Task: estimate the LDA result for NiAs-type barium oxide ((101̄0)-plane biaxial strain: -3%).
Answer: calculated energy band gap 2.2 eV
As measured, unstrained BaO (Fm-3m) has a band gap of 4.2 eV (single crystal).

Q: What does HSE06 give for AuSb₃O₆ in P2/m (external pressure of 10 GPa)?
A: The calculated energy band gap is 1.5 eV.

Q: What does PBEsol+DMFT give for TiNi2Ga in P4/mmm?
A: The maximum PM-phase persistent d-shell moment is 0.147 μB, the largest instantaneous d-shell magnetic moment is 1.604 μB and the quasiparticle mass renormalization is 1.282.

Task: estimate the HSE06+D3 result for C₉H₅N in P1̄.
Answer: calculated energy band gap 4.0 eV

Q: What does PET-MAD-S 1.6 (machine-learned potential) give for intermetallic Pt₄Cu₃ in I4/mmm?
A: The atomic volume is 14 Å³/atom.

Q: What does LDA give for cubic antiperovskite Ca₃SnO (uniaxially strained by +1.5% along [111], zero transverse strain)?
A: The strain energy is 1.909 meV per atom and the uniaxial normal stress (compression negative) is 2.094 GPa.

Task: estimate the M05 result for Cu₂CdSiSe₄ in I4̄2m.
Answer: calculated energy band gap 2.5 eV

Task: estimate the rMS-RPBEl result for NiAs-type zirconium monotelluride.
Answer: atomic volume 24 Å³/atom
In the lab, ZrTe (P63/mmc) shows a volume of 22.49 Å³/atom (diffraction).

Q: What does PBEsol give for BiFe2F9 in P321 (remark: not the ground state)?
A: The magnetic moment is 0.8 μB per atom.

Q: What does evGW0@r²SCAN give for cadmium titanate (CdTiO₃) in Pnma (uniaxially strained by -1.6% along [001])?
A: The calculated smallest valence-to-conduction band gap at the same k-point is 3.850 eV and the median photon energy hν for optical transitions is 7.145 eV.
Experimentally, unstrained CdTiO3 (Pnma) has a band gap of 2.8 eV (powder, diffuse reflectance).

Q: What does PET-OMAD-S (machine-learned potential) give for intermetallic MoCu in Pnma?
A: The ΔE (vs. Pmma phase) is 16.27 meV per atom.

Task: estimate the LDA result for UAsTe in P4/nmm ((001)-plane biaxial strain: +1.5%).
Answer: magnetic moment 0.7 μB per atom
As measured, unstrained UAsTe (I4/mmm) has a saturation moment per atom of 0.43 μB (magnetization).

Q: What does r2SCAN give for Al₂Ga₂S₅Se in C2 ((001)-plane biaxial strain: +1.5%)?
A: The harmonic mean of the directional hole effective masses is 0.680 m0, the strain energy is 5.068 meV per atom and the average in-plane stress (tensile positive) is 2.994 GPa.

Q: What does PET-OMat-S (machine-learned potential) give for Fe6ZnSi in R-3m (remark: without LO-TO splitting)?
A: The highest-frequency Γ mode without LO–TO splitting is 342 cm-1.

Q: What does vdW-DF-C09 give for the tin zinc selenide SnZn₄Se₅ in I4/mmm (external pressure of 10 GPa)?
A: The calculated energy band gap is 0.0 eV.

Task: estimate the r2SCAN result for the cesium lithium chloride CsLi₂Cl₃ in P4̄m2.
Answer: calculated smallest valence-to-conduction band gap at the same k-point 6.212 eV

Q: What does rev-vdW-DF2 give for carbon dioxide (CO₂) in Pnma (external pressure of 3 GPa) (remark: doubtful: the pseudopotential, basis or grid may have caused an error)?
A: The lowest Γ-point phonon frequency excluding acoustic modes (imaginary reported as negative) is -114.0 cm-1.

Q: What does r2SCAN give for MoCr4In in F-43m (on the lattice of MoCr4Al)?
A: The average nearest-neighbor distance is 2.509 angstrom and the average In-site bond length (16 nearest neighbors) is 2.819 angstrom.

Q: What does r²SCAN+D3(BJ)-ATM give for rhombohedral BaTiO3 in R3m?
A: The ΔE (vs. Amm2 phase) is -0.45 meV per atom.

Q: What does r2SCAN give for Sr4In2Zn6Sn3Ge5 in Fmm2?
A: The atomic volume is 23 Å³/atom.

Task: estimate the PET-MAD-S 1.6+D3(BJ) (machine-learned potential) result for Ga₃AlSe₃S in P3m1 ((0001)-plane biaxial strain: +0.75%).
Answer: atomic volume 24 Å³/atom

Q: What does r2SCAN give for the cadmium zinc oxide CdZn₄O₅ in Immm (uniaxially strained by +4.5% along [010])?
A: The atomic volume is 11 Å³/atom.

Task: estimate the RPA@r²SCAN result for HfN in P63/mmc (started as P63/mmc).
Answer: formation energy -1.7 eV/atom
In experiments on HfN (Fm-3m), the formation enthalpy is -369.3 kJ/mol (298 K).

Task: estimate the PBEsol result for Sc₃SiS₂ in Immm.
Answer: atomic volume 18 Å³/atom

Q: What does r2SCAN give for In3GaAl3P7 in R3m?
A: The atomic volume is 23 Å³/atom.

Task: estimate the r²SCAN+D3(BJ) result for YOCl in R-3m.
Answer: K0 42 GPa

Task: estimate the PET-MAD-S 1.6 (machine-learned potential) result for Mg3Hg2S5 in I-4m2 (on the lattice of Mg3Hg2Se5).
Answer: K0 30 GPa

Task: estimate the r2SCAN result for Sc₅SiSe₄S in C2/m ((001)-plane biaxial strain: -2%).
Answer: maximum first-shell Si–neighbour separation r_max 2.670 angstrom and relative change in the (001) interplanar spacing 1.016 %

Task: estimate the LDA result for intermetallic PdAu₂Zn₅ in I4/mmm (remark: doubtful: it includes the strain energy of another functional's geometry).
Answer: formation energy -0.3 eV/atom

Q: What does CHGNet 0.3.0 (machine-learned potential) give for Pd₂Si₅GeP₄ in P1?
A: The atomic volume is 18 Å³/atom.

Task: estimate the LDA result for a 2D sheet of Pb₂SSe (remark: doubtful).
Answer: E_vac − E_CBM 3.3 eV

Q: What does SevenNet-l3i5+D3(BJ) (machine-learned potential) give for mercuric bromide (HgBr₂) in Cmc2₁ (external pressure of 3 GPa)?
A: The atomic volume is 27 Å³/atom.
In experiments on HgBr2 (Cmc21) at ambient pressure, the volume is 32.73 Å³/atom (diffraction).